Calculated properties

Q: What does r²SCAN0 give for CsCl-type AlSc?
A: The lattice constant a is 3.360 Å.
In the lab, it shows a = 3.388 Å.

Task: estimate the BLYP result for Ti5Si3 (P63/mcm).
Answer: energy of formation -0.60 eV per atom
Measurements on it find a formation enthalpy of -580 kJ/mol (298 K).

Task: estimate the rVV10 result for ErSi2 (P6/mmm).
Answer: volume 19.0 Å³ per atom

Task: estimate the MS2 result for 2H-SnS2 (P-3m1).
Answer: lattice constant a 3.680 Å and lattice constant c 6.493 Å
In experiments on SnS2 (P-3m1), a = 3.65, c = 5.9 Å (1T layered).

Q: What does revPBE+D3 give for NaYTe4O10 (P42/nbc)?
A: The volume is 16.9 Å³ per atom.
When it is measured, the volume is 16.82 Å³/atom (298 K, diffraction).

Q: What does r2SCAN give for rhombohedral AsI3 (arsenic(III) iodide) (R-3, #148)?
A: The lattice constant a is 7.368 Å and the lattice constant c is 21.809 Å.
Measurements on AsI3 (R-3) find a = 7.18 Å (hR8).

Task: estimate the PBE0 result for tetragonal PbBrF (lead bromofluoride) (P4/nmm, #129).
Answer: bulk modulus 27 GPa

Q: What does rVV10 give for bismuthinite (bismuth trisulfide) (Pnma, #62)?
A: The lattice constant a is 11.423 Å, the lattice constant b is 4.060 Å and the lattice constant c is 11.224 Å.
When it is measured, a = 11.316, b = 3.971, c = 11.178 Å (diffraction, on the paper's own axes).

Q: What does r²SCANh give for gillespite (FeBaSi4O10)?
A: The volume is 14.3 Å³ per atom.
In experiments on it, the volume is 14.19 Å³/atom (diffraction).

Q: What does OFR2 give for tetragonal Cu2CeSi2 (I4/mmm, #139)?
A: The spin moment of Ce is 0.00 μB.
Experimentally, it has an ordered moment of 0.1 μB (ThCr2Si2 type, for Ce, A-type, slight Si excess, spin-density wave, approximate).

Q: What does BLYP give for cubic Fe4CaSb12 (Im-3, #204) (remark: in its own antiferromagnetic order)?
A: The net moment is 0.00 μB per atom.

Q: What does optB86b-vdW give for wurtzite-derived zinc silicon nitride?
A: The volume is 10.4 Å³ per atom.

Task: estimate the DD-r²SCANH with spin-orbit coupling result for monoclinic InKSe2 (C2/c, #15) (after r2SCAN+rVV10 structural relaxation).
Answer: calculated band gap 3.16 eV
In the lab, InKSe2 (C2/c) shows an optical gap of 2.71 eV (at an unstated temperature, from a Tauc plot of absorption, on a film).

Q: What does OFR2 give for zinc-blende gallium(III) phosphide (F-43m, #216)?
A: The TO phonon at Γ is 358 cm⁻¹.
Experimentally, it has a zone-centre TO phonon of 10.96 THz, or 365.6 cm⁻¹.

Task: estimate the HSEsol result for Ag8GeS6 (Pna21).
Answer: volume 19.5 Å³ per atom
When Ag8GeS6 (Pna21) is measured, the volume is 19.99 Å³/atom (diffraction).

Task: estimate the PBE result for Li2PbGeS4 (I-42m).
Answer: lattice constant a 6.540 Å and lattice constant c 7.989 Å
In experiments on it, a = 6.522, c = 7.76 Å (tetragonal, 173 K).